{"formula": "Sn2S3Se", "sg": "Pm, monoclinic", "case": "2D slab, 3-layer", "xc": "PBEsol+D3(BJ)", "computed band gap [eV]": 0.83}
{"formula": "L10 NiPd", "sg": "P4/mmm, tetragonal", "case": "(110) slab, t_film = 5.7 Å", "xc": "MEAM (force field)", "surface energy [J/m2]": 1.72}
{"formula": "Janus SnSSe", "sg": "P3m1, trigonal", "case": "2D slab, 4-layer", "xc": "r2SCAN+rVV10", "remark": "doubtful", "ionization energy [eV]": 5.85}
{"formula": "K3NbO8", "sg": "I-42m, tetragonal", "xc": "PBE0", "computed widest gap near the Fermi level [eV]": 5.334, "computed gap between filled and empty levels [eV]": 5.334}
{"formula": "InGa3SeS3", "sg": "P3m1, trigonal", "case": "neutral point defect In_Ga (site 1 of 3), 32-atom supercell, elemental reference states", "xc": "PBE+D3(BJ)", "remark": "doubtful", "defect formation energy [eV]": 0.33}
{"formula": "Ga2InN3", "sg": "P3m1, trigonal", "case": "neutral point defect N_i, 24 atoms per supercell", "xc": "GGA-PBEsol", "net spin moment of the cell [μB]": 1.042, "largest spin moment on one atom [μB]": 0.340}
{"formula": "ScYN2", "sg": "P4/mmm, tetragonal", "case": "(110) slab, t_film = 7.1 Å", "xc": "GGA-PBE", "electron affinity [eV]": 2.98}
{"formula": "Ge2Si7C3", "sg": "Cm", "case": "Bi substituting for Ge (4-fold site), 1 in 6", "xc": "LDA", "computed gap between filled and empty levels [eV]": 0.000}
{"formula": "D03 Fe3Co", "case": "(110) slab, t_film = 6.0 Å", "xc": "EAM (force field)", "surface energy [J/m2]": 1.61}
{"formula": "Sn4Si4C5Ge3", "sg": "Pm", "case": "P substituting for C (next to 3 Si), 10% P", "xc": "r²SCAN", "lattice constant a [Å]": 6.488, "lattice constant b [Å]": 3.593, "lattice constant c [Å]": 12.15, "mean distance from the doped site to its 3 nearest neighbours [Å]": 2.354, "change in volume per atom [%]": 4.201}
{"formula": "FeCo2", "sg": "P-6m2, hexagonal", "xc": "GGA-PBEsol", "volume [Å³/atom]": 10.3}
{"formula": "Ti7C3N4", "sg": "R3m, rhombohedral", "xc": "LDA", "remark": "doubtful: it includes the strain energy of another functional's geometry", "energy of formation [eV/atom]": -1.70}
{"formula": "PdPtGeSi", "sg": "Pm, monoclinic", "xc": "GGA-PBEsol", "remark": "doubtful: it includes the strain energy of another functional's geometry", "energy of formation [eV/atom]": -0.55}
{"formula": "α-calcium digermanide", "case": "(10-10) slab, t_film = 3.5 Å", "xc": "GGA-PBEsol", "density of states within about 0.2 eV of the Fermi level [states/eV per atom]": 0.818}
{"formula": "calcite-type gallium borate", "case": "neutral point defect Va_B, 40-atom supercell, elemental reference states", "xc": "GGA-PBE", "remark": "doubtful: it includes the strain energy of another functional's geometry", "defect formation energy [eV]": 10.18}
{"formula": "TaMoCN", "sg": "P3m1, trigonal", "case": "(11-20) slab, t_film = 4.4 Å", "xc": "r2SCAN+SOC", "remark": "doubtful: it includes the strain energy of another functional's geometry", "surface energy [J/m2]": 2.91}
{"formula": "lautite (CuAsS)", "sg": "Pnma", "xc": "GGA-PBE", "density of states within about 0.4 eV of the Fermi level [states/eV per atom]": 0.103}
{"formula": "Ge2SSe", "sg": "Pmc21", "xc": "HSE06@PBE", "computed smallest direct gap [eV]": 1.719, "experiment": "Ge2SSe (alloy, Pnma): smallest direct gap 1.38 eV (polarised absorption and photoreflectance)"}
{"formula": "LaSO", "sg": "Cmce", "xc": "SevenNet-0 (machine-learned potential)", "volume [Å³/atom]": 19.6, "experiment": "volume 19.43 Å³/atom (diffraction)"}
{"formula": "Ca2SeTe", "sg": "R3m", "case": "(11-20) surface, 7.1 Å film", "xc": "HSE06@PBE", "ionization energy [eV]": 5.38}
{"formula": "L21 LaCu2In", "case": "point defect Pd_Cu, 1 in every 16 substituted", "xc": "GGA-PBE", "density of states within about 0.4 eV of the Fermi level [states/eV per atom]": 0.446}
{"formula": "TiCrCN", "sg": "R3m", "case": "neutral C vacancy, 28-atom cell", "xc": "GGA-PBE", "remark": "not the ground state", "mean outward shift of the defect site's first shell of neighbours [Å]": 0.140, "largest shift of a host atom [Å]": 0.180}
{"formula": "RhNiAl2", "sg": "P4/mmm, tetragonal", "case": "neutral point defect Ni_Rh, 32 atoms per supercell", "xc": "GGA-PBEsol", "mean outward shift of the defect site's first shell of neighbours [Å]": -0.028, "largest shift of a host atom [Å]": 0.042}
{"formula": "B3 beryllium telluride", "case": "(110) slab, t_film = 5.9 Å", "xc": "revPBE", "computed band gap [eV]": 1.11, "experiment": "bulk BeTe (F-43m): band gap 2.8 eV (indirect)"}